- K2Te [Fm-3m], at 4 GPa: CHGNet 0.3.0 (machine-learned potential) mean atomic volume 37.7 A^3/atom [lab value: K2Te (Fm-3m) at ambient pressure: volume 45.15 Å³/atom (diffraction)]